Computed values

Compound & Space group & System & Theory & Result & lab value \\
\hline
Mn3In2O8 (manganese indium oxide) & C2/m & - & r²SCAN+U & density 5.54 g/cm³; energy above competing phases 38 meV/atom & - \\
FeVO4·H2O & P-1 & - & r²SCAN+U & energy of formation -1.75 eV/atom & - \\
Rb2ZnBr4 (rubidium zinc bromide) & P2_1/m & - & r²SCAN+rVV10 & shear modulus 6 GPa; Young's modulus 16 GPa & - \\
rock salt SnS & Fm-3m & compare: structure & LDA against the same structure & energy in LDA above the lower structure in its try's report 40 meV per atom & - \\
Na2PdH2 (sodium palladium hydride) & I4/mmm & - & DFT-r2SCAN & energy of formation -0.32 eV/atom & - \\
intermetallic Ru2Ir2Zn & P-3m1 & - & DFT-r2SCAN & shear modulus 135 GPa; Young's modulus 352 GPa & - \\
KPdRhF6 & Pmmm & - & DFT-HSE06 & largest atomic moment 1.37 μB; magnetisation 0.00 T; lead of parallel spins over the best other order -108 meV per magnetic atom & - \\
zinc blende AlAs & F-43m & - & DFT-PBE & volume 23.5 Å³/atom & volume = 22.67 Å³/atom (diffraction) \\
Ca4VO5 (calcium vanadium oxide) & R-3m & - & DFT-r2SCAN & density 3.77 g/cm³; energy above competing phases 30 meV/atom; cohesive energy 5.72 eV/atom & - \\
K4ScCr2F12 (potassium scandium chromium fluoride) & I4_1 & - & r²SCAN+U & volume 15.0 Å³/atom & - \\
RhPSe & P2_13 & - & a learned potential, at 300 K with vibrations, on a structure that the potential relaxed and DFT didn't & volume at 300 K with vibrations by a learned potential 16.16 Å³ per atom & - \\
Ru2ClF5 & C2 & - & r²SCAN+rVV10 & spin polarisation of a current along its best direction 0.0 %; largest altermagnetic splitting 0.00 eV; mean altermagnetic splitting 0.000 eV; lead of the best altermagnetic order over the best other -17.3 meV per magnetic atom & - \\